First-principles data

- BaInKP2 in Pbcm, orthorhombic: r2SCAN+rVV10 average volume per atom 30.7 A^3/atom
- Al2BeCuLiS5 in P21, monoclinic: DFT (r2SCAN) average volume per atom 18.0 A^3/atom
- Al4Si4C7 in R-3m: DFT (r2SCAN) average volume per atom 10.8 A^3/atom
- CrO4Pb2 in P42/mbc, tetragonal: DFT (r2SCAN) average volume per atom 15.5 A^3/atom
- SnGe4Si5 in I-4: DFT (r2SCAN) average volume per atom 22.3 A^3/atom
- ScH2Br in P21/c: DFT (r2SCAN) average volume per atom 16.6 A^3/atom
- IrRu2W in P4/mmm, tetragonal: DFT (r2SCAN) average volume per atom 14.2 A^3/atom
- Br3Cs4Hg in P4/mmm, tetragonal: r2SCAN+rVV10 average volume per atom 40.2 A^3/atom
- MnAs2O6 in P63/mcm: DFT (r2SCAN) average volume per atom 10.6 A^3/atom
- Ca3Ge5Lu2 in Pbcm, orthorhombic: DFT (r2SCAN) average volume per atom 23.0 A^3/atom
- Au2C2Zr3 in R-3m, rhombohedral: DFT (r2SCAN) average volume per atom 16.3 A^3/atom
- N2TeTh2 in I4/mmm, tetragonal: DFT (r2SCAN) average volume per atom 22.2 A^3/atom; vs experiment: volume = 21.81 Å³/atom (diffraction)
- Mg3TaPt12 in P4/mmm: DFT (r2SCAN) average volume per atom 15.3 A^3/atom
- KO5PdRbTe in P-1, triclinic: DFT (r2SCAN) average volume per atom 19.5 A^3/atom
- RuPt2 in P63/mmc: r2SCAN+rVV10 average volume per atom 14.6 A^3/atom
- cubic spinel Li2O8Ti3Zn: DFT (PBEsol) average volume per atom 10.5 A^3/atom
- ordered Hf0.25Zr0.75C in R-3m, rhombohedral: DFT (r2SCAN) average volume per atom 12.9 A^3/atom
- Ba4HfTiSe4S4 in Cmmm: DFT (r2SCAN) average volume per atom 27.9 A^3/atom
- zinc-blende thallium phosphide: DFT (r2SCAN) average volume per atom 27.6 A^3/atom
- Hg2Rh in P4/mmm, tetragonal: rev-vdW-DF2 average volume per atom 21.4 A^3/atom; vs experiment: volume = 20.70 Å³/atom (diffraction)
- AlN40Ti35 in P4mm, tetragonal: DFT (r2SCAN) average volume per atom 10.1 A^3/atom
- B10InNb2S2Ti4 in P-6m2, hexagonal: DFT (r2SCAN) average volume per atom 10.9 A^3/atom
- SScSe in C2/m, monoclinic: DFT (r2SCAN) average volume per atom 21.5 A^3/atom
- Ge2N4W in P63/mmc, hexagonal: DFT (r2SCAN) average volume per atom 11.5 A^3/atom
- Hg6SiAs2S2F6 in R3m: r2SCAN+rVV10 average volume per atom 19.6 A^3/atom
- Ir2Si in R-3m, rhombohedral: DFT (r2SCAN) average volume per atom 14.8 A^3/atom
- Sc2Be3C3 in P63/mcm: DFT (r2SCAN) average volume per atom 10.5 A^3/atom
- YPO4 in P21/c: DFT (r2SCAN) average volume per atom 11.3 A^3/atom; vs experiment: YPO4 (I41/amd): volume = 11.94 Å³/atom (diffraction)
- B2NiSc in Cmcm, orthorhombic: DFT (r2SCAN) average volume per atom 10.1 A^3/atom
- BiTi6S13Cl in P1: HSE06+D3 average volume per atom 19.2 A^3/atom
- Cu7Ge4LiMn3Se16Sr in P1, triclinic: DFT (r2SCAN) average volume per atom 23.1 A^3/atom
- BLuMg2O5 in Pbam, orthorhombic: r2SCAN+rVV10 average volume per atom 10.6 A^3/atom